DFT results

Crystal, Space group, Method, Volume [Å³/atom], observed
BeO, P42/mnm, DFT-r2SCAN, 7.1, volume = 6.97 Å³/atom (diffraction)